Computed values

Q: What does r²SCAN+D3(BJ) give for beta-Li2SO4?
A: The mean atomic volume is 11.4 Å3/atom.
In experiments on Li2SO4 (P21/c), the volume is 11.70 Å³/atom (diffraction).